First-principles data

Within rev-vdW-DF2, InSbSe2Te [P3m1] is found to have a density of states within about 0.2 eV of the Fermi level of 0.047 states/eV per atom, a shear modulus (Hill average) of 15.47 GPa, a Young's modulus (Hill average) of 40.22 GPa, an elastic constant C11 of 71.61 GPa, an elastic constant C12 of 26.94 GPa and an elastic constant C13 of 17.93 GPa. Within r2SCAN0, FeS6F2 [P-1] ((100)-layered antiferromagnetic order) is found to have a calculated band gap of 3.4 eV. BaPbTa2O6 [P4/mmm] (-2% biaxial strain in the (001) plane) was studied in MACE-MPA-0 (machine-learned potential), where its volume equals 14 Å³/atom. BS [P-3m1] was studied in HSE06+D3, where its elastic constant C33 equals 25.19 GPa, its elastic constant C44 equals 3.01 GPa and its Poisson's ratio (Hill average) equals 0.208. Ti5HfC4 [P3m1] was studied in AM05, where its density of states within about 0.2 eV of the Fermi level equals 0.315 states/eV per atom. Within r²SCAN, InZr4Hf [P4/mmm] is found to have a density of states within about 0.2 eV of the Fermi level of 1.139 states/eV per atom, a shear modulus (Hill average) of 36.55 GPa, a Young's modulus (Hill average) of 97.28 GPa, an elastic constant C11 of 158.0 GPa, an elastic constant C12 of 41.99 GPa and an elastic constant C13 of 86.57 GPa. Within GGA-PBEsol, CdSnSeTe [I-4m2] is found to have a volume of 27 Å³/atom. Within HSE06, SiO2 [P6322] (-0.8% uniaxial strain along [0001]) is found to have a mean electron mass of 0.58 m_e. Experiment gives SiO2 (amorphous) an electron mass of 0.5 m_e (film, tunnelling effective mass, thermally grown thin oxide, Fowler-Nordheim tunnelling). Within GGA-PBEsol, Al5NiCo2 [I4mm] ([100] axis strained by +2.4%, remaining dimensions unchanged) is found to have a calculated band gap of 0.0 eV. Sm2O2Se [P-3m1] was studied in PBEsol+SOC, where its net moment equals 2.0 μB/atom. Within GGA-PBEsol, Al6Ga2N6AsP [Cm] ([100] axis strained uniaxially by +2%) is found to have a volume of 13 Å³/atom. Within evGW@r2SCAN, ferroelectric TaLiO3 is found to have a calculated smallest direct gap of 6.161 eV. In the lab, it shows a smallest direct gap of 4.9 eV (298 K). Within r²SCAN, Al2Se3 [Pna21] is found to have a volume of 22 Å³/atom. Experiment gives Al2Se3 (Cc) a volume of 24.63 Å³/atom (diffraction). PdTiNi2Ge2 [P-6m2] was studied in r²SCAN, where its density equals 8.380 g/cm³, its mean distance to the nearest neighbour equals 2.485 Å, its lattice constant a equals 4.291 Å, its lattice constant c equals 5.181 Å and its mean distance from the Ti site to its 11 nearest neighbours equals 2.660 Å. Within HSE06, GaAuZr [P63/mmc] is found to have a volume of 18 Å³/atom. Within r²SCAN, HfTi3MoC5 [R3m] is found to have a volume of 11 Å³/atom. PtCuAl6 [P4/mmm] was studied in GGA-PBEsol, where its density of states within about 0.2 eV of the Fermi level equals 0.359 states/eV per atom. TaKSe2 [P63/mmc] was studied in HSE06, where its mean electron mass equals 0.62 m_e. Within vdW-DF-cx, Fe3Ir [P63/mmc] (+1.5% biaxial strain in the (0001) plane) is found to have a calculated band gap of 0.0 eV. VAgS2 [P63/mmc] was studied in GGA-PBEsol, where its calculated band gap equals 0.0 eV. Pt4Rh3Mo [I4/mmm] was studied in r²SCAN, where its density equals 16.71 g/cm³, its mean distance to the nearest neighbour equals 2.726 Å, its lattice constant a equals 3.885 Å, its lattice constant c equals 15.60 Å and its mean distance from the Rh site to its 12 nearest neighbours equals 2.758 Å. CeRbS2 [R-3m] (+2.25% shear deformation between [11-20] and [0001]) was studied in mTASK, where its calculated band gap equals 0.9 eV. Ba2MnTeO6 [Fm-3m] was studied in r²SCAN (remark: doubtful: two programs disagree under PBEsol), where its mean distance from the Te site to its 6 nearest neighbours equals 1.942 Å. Within GGA-PBEsol, NpSn3 [P4/mmm] is found to have a net moment of 0.0 μB/atom.